## LuHBr (R-3m)
r2SCAN+rVV10 results
magnetization M: 0.0 μB/atom

## magnesium chromium sulfide Mg3CrS4 (I4/mcm)
hybrid DFT (HSE06) results
mean atomic volume: 17 Å3/atom

## intermetallic FeNi2Pt (P4/mmm)
r2SCAN+rVV10 results
mean atomic volume: 12 Å3/atom

## Al(CO3)(OH)·H2O (Cc)
hybrid DFT (HSE06) results
calculated band gap: 7.0 eV

## La3V4O12 (Pmmm)
DFT-PBE results
magnetization M: 0.0 μB/atom

## Sr(OH)2 (Imm2)
r2SCAN+rVV10 results
mean atomic volume: 11 Å3/atom

## Tl2MoSe4 (Pnma)
r2SCAN+rVV10 results
mean atomic volume: 30 Å3/atom

## K2FeVBr6 (P21/c)
r2SCAN+U results
calculated band gap: 2.0 eV

## VWCl6 (P2/m)
r2SCAN+U+rVV10 results
magnetization M: 0.0 μB/atom

## SrClF (strontium chloride fluoride) (R-3m)
hybrid DFT (HSE06) results
calculated band gap: 6.8 eV

## intermetallic PdCuSn (Pnma)
DFT (r2SCAN) results
mass density: 9.95 g/cm^3
energy above the lowest-energy combination of other phases: 146 meV atom⁻¹
cohesive energy (E_coh): 3.94 eV atom⁻¹
N(E_F): 0.30 per eV per atom

## BeSiN2 (Pmc21)
DFT (r2SCAN) results
mean atomic volume: 8 Å3/atom
expt.: BeSiN2 (Pna21): volume = 8.36 Å³/atom (diffraction)

## SrCa3Se4 (P3m1)
DFT-PBE results
mean atomic volume: 29 Å3/atom

## MgHfS2 (P63/mmc)
DFT (r2SCAN) results
enthalpy of formation: -1.6 eV atom⁻¹

## ordered Li4Sn0.5Si0.5 (R3m)
DFT (r2SCAN) results
mean atomic volume: 17 Å3/atom

## Ti3Re4Ni2 (I4/mmm)
DFT (r2SCAN) results
shear modulus: 115 GPa
E: 300 GPa

## intermetallic Y2Pt5Au (Pbam)
DFT (r2SCAN) results
mass density: 16.01 g/cm^3
energy above the lowest-energy combination of other phases: -22 meV atom⁻¹
cohesive energy (E_coh): 6.04 eV atom⁻¹
N(E_F): 0.40 per eV per atom

## silver zirconium selenide AgZrSe2 (P-3m1)
r2SCAN+rVV10 results
enthalpy of formation: -1.0 eV atom⁻¹

## tantalum tungsten sulfide TaWS (P4/nmm)
r2SCAN+rVV10 results
mean atomic volume: 16 Å3/atom

## rubidium cobalt oxide Rb2Co2O5 (Fdd2)
the learned potential PET-OMATPES, at its own relaxed structure and not DFT's results
volume after relaxation with a machine learning potential: 17.72 Å3/atom
MLIP formation energy (MLIP-relaxed structures): -1.238 eV atom⁻¹
formation energy with respect to competing phases, with relaxations and energies from the same ML interatomic potential: 161 meV atom⁻¹

## Cs2LiVO4 (Cmc21)
hybrid DFT (HSE06) results
calculated E_g^dir: 5.70 eV

## La7Pt8Bi3 (P6/mmm)
DFT-PBE results
mean atomic volume: 25 Å3/atom

## Cs2SbBr6 (Fm-3m)
DFT (r2SCAN) results
enthalpy of formation: -1.3 eV atom⁻¹
expt.: Cs2SbBr6 (I41/amd): formation enthalpy = -268.3 kcal/mol, or -1.293 eV/atom (298 K)

## Rb5Pd2Cl9 (C2/m)
DFT (r2SCAN) results
calculated band gap: 1.1 eV